compound  space group  experimental value  method  result
Pd6Sb2P  P-62m  -  DFT-r2SCAN  occupation n_3p per P atom 3.5; normalized first moment of the occupied P 3p projected density of states about E_F -5.69 eV
Bi₂S₃  #167  Bi2S3 (Pnma): volume 25.11 Å³/atom (diffraction)  r2SCAN+rVV10  mean atomic volume 27.4 Å³/atom